First-principles data

rev-vdW-DF2 run on rubidium iodide (RbI) in I4/mcm finished: volume per atom = 69.4 Å³ per atom; vs experiment: RbI (Fm-3m): volume = 49.21 Å³/atom (diffraction)
r²SCAN+rVV10 run on Na2(HSO4)2·H2O in P1 finished: volume per atom = 11.0 Å³ per atom
r2SCAN run on Ti2FeCu3Ga2 in Pn-3m finished: crystallographic density D_x = 7.58 g/cm³, decomposition energy ΔE_d (compound minus competing phases) = 26 meV per atom, cohesive energy per atom = 4.19 eV atom⁻¹, DOS at the Fermi level = 0.33 per eV per atom
r2SCAN run on sodium metagallate (NaGaO2) in Pna21 finished: calculated energy gap = 3.56 eV
HSE06 run on Al2SiO2N2 in P21/m finished: calculated minimum direct band gap = 3.95 eV; vs experiment: Al2SiO2N2 (beta-sialon, P63/m): band gap = 5.0 eV (ceramic)
r2SCAN run on SrCrTeO6 in P312 finished: volume per atom = 13.6 Å³ per atom
r2SCAN run on potassium lanthanum aluminum silicide KLaAl4Si4 in P-3m1, without spin polarization finished: formation energy per atom = -0.26 eV atom⁻¹
PBE run on chromium niobium oxide CrNb2O6 in P42/mnm finished: crystallographic density D_x = 5.44 g/cm³, decomposition energy ΔE_d (compound minus competing phases) = 28 meV per atom, cohesive energy per atom = 6.52 eV atom⁻¹
r²SCAN+rVV10 run on sodium yttrium bismuth sulfide Na2YBiS4 in C2 finished: formation energy per atom = -1.50 eV atom⁻¹
r²SCAN+rVV10 run on potassium lanthanum silver telluride KLaAg2Te4 in I4mm finished: crystallographic density D_x = 6.41 g/cm³, decomposition energy ΔE_d (compound minus competing phases) = 53 meV per atom, cohesive energy per atom = 3.57 eV atom⁻¹, DOS at the Fermi level = 0.14 per eV per atom
G0W0 with the Wannier-Mott model (from r²SCAN) run on Ca2WPN5 in Ima2 (remark: with the binding by the Wannier-Mott model) finished: calculated E_g^opt (G0W0+BSE) = 1.67 eV
LAK run on open-framework Si (Si24) in Cmcm finished: magnetic moment = 0.00 μB per atom
r2SCAN run on KReO4 in I41/amd finished: volume per atom = 19.3 Å³ per atom; vs experiment: KReO4 (I41): volume = 16.84 Å³/atom (diffraction)
r2SCAN run on Ni-Zn-Al compound Ni2ZnAl2 in P-3m1, (01-11) slab, without spin polarization finished: vacuum work function = 4.46 eV
r²SCAN0 run on cesium barium chloride CsBaCl3 in Pm-3m finished: calculated energy gap = 7.07 eV
r2SCAN run on barium cerium protactinium oxide Ba2CePaO6 in C2/m finished: crystallographic density D_x = 6.98 g/cm³, decomposition energy ΔE_d (compound minus competing phases) = -55 meV per atom, cohesive energy per atom = 6.72 eV atom⁻¹